Calculated properties

crystal  symmetry  case  method  remark  highest zone-center phonon frequency [cm⁻¹]  experiment
Ca4N2ClI  R-3m  -2.4% biaxial strain in the (11-20) plane  DFT (PBEsol)  without LO-TO splitting  499  -
N2S3O2  C2/c  -  rVV10  without LO-TO splitting  1125  -
tetragonal SrLaS2F  #129  -  hybrid DFT (HSE06)  without LO-TO splitting  378  -
ZrTeHI  R3m  -  r2SCAN+D3(BJ)  without LO-TO splitting  925  -
PtAs  P-3m1  -  PET-OMat-S (machine-learned potential)  without LO-TO splitting  235  -
trigonal HfSn2S2Se4  #156  -  rVV10  without LO-TO splitting  309  -
Ta3In  P4/mmm  -  WC  without LO-TO splitting  182  -
Ti2TaAl5  Pmmm  -  DFT (r2SCAN)  without LO-TO splitting  364  -
tetragonal PtRhB2  #119  at 1.5 GPa  DFT (r2SCAN)  without LO-TO splitting  815  -
hexagonal MgMoN2  #194  at 6 GPa  DFT (r2SCAN)  without LO-TO splitting  814  -
tetragonal TaVPt2Al2  #115  -  DFT (r2SCAN)  without LO-TO splitting  345  -
fergusonite LaNbO4  #15  -  DFT (PBEsol)  without LO-TO splitting  783  highest zone-centre phonon 803.4 cm⁻¹ (monoclinic fergusonite, powder, 300 K, Raman spectroscopy)
cubic Sr2FeH6  #225  -  DFT (PBEsol)  without LO-TO splitting  1674  -
trigonal Cd3Hg2Zn3S8  #156  -  DFT (PBEsol)  without LO-TO splitting  332  -
orthorhombic RbBeCl3  #36  -  DFT (r2SCAN)  without LO-TO splitting  625  -
monoclinic HfSe3  #11  -0.75% uniaxial strain along [010]  r2SCAN+D3(BJ)  without LO-TO splitting  293  unstrained HfSe3 (type B, P21/m): highest zone-centre phonon 296 cm⁻¹ (Ag diatomic stretching mode, Raman scattering)
tetragonal Mg3BeP2O  #123  -  MACE-MPA-0 (machine-learned potential)  without LO-TO splitting  821  -
rhombohedral Cd2HgO3  #166  -  DFT (PBEsol)  without LO-TO splitting  646  -
CdLa2PbO6  R3  -  DFT (LDA)  without LO-TO splitting  548  -
LaPdBi2  P4/nmm  -  PET-OMat-S (machine-learned potential)  without LO-TO splitting  125  -
spinel Zn2SnO4  #227  -  AM05  without LO-TO splitting  671  highest zone-centre phonon 667 cm⁻¹ (inverse spinel, ceramic, 300 K, Raman spectroscopy)
trigonal CdHgZn2Se4  #156  +4.5% shear strain between [11-20] and [1-100]  PET-OMAD-S (machine-learned potential)  without LO-TO splitting  223  -
monoclinic ScTaO4  #15  -  DFT (PBEsol)  without LO-TO splitting  804  -
tetragonal MnAl  #123  at 5 GPa  rVV10  without LO-TO splitting  363  -
rhombohedral NbSe2  #166  -  r2SCAN+D3(BJ)  without LO-TO splitting  312  -
ScWO4  Cmmm  -  MACE-MPA-0 (machine-learned potential)  doubtful: it relaxed to a cell whose proportions differ from the given one's by over 8%; without LO-TO splitting  731  -
tetragonal Ga2SbSe  #123  -  MACE-MPA-0 (machine-learned potential)  without LO-TO splitting  138  -
tetragonal Ti2Pt2Ni2InAl  #115  -1% uniaxial strain along [001]  SevenNet-0 (machine-learned potential)  without LO-TO splitting  285  -
orthorhombic HfNiSi2  #31  -  hybrid DFT (HSE06)  without LO-TO splitting  417  -
hexagonal Ti4Ni3  #191  -  PET-OMat-S (machine-learned potential)  without LO-TO splitting  354  -
rhombohedral Ga5N2As2Sb  #160  +2% biaxial strain in the (0001) plane  SevenNet-0 (machine-learned potential)  without LO-TO splitting  530  -
FrLi3S2  P-3m1  +1% biaxial strain in the (10-10) plane  DFT (PBEsol)  without LO-TO splitting  660  -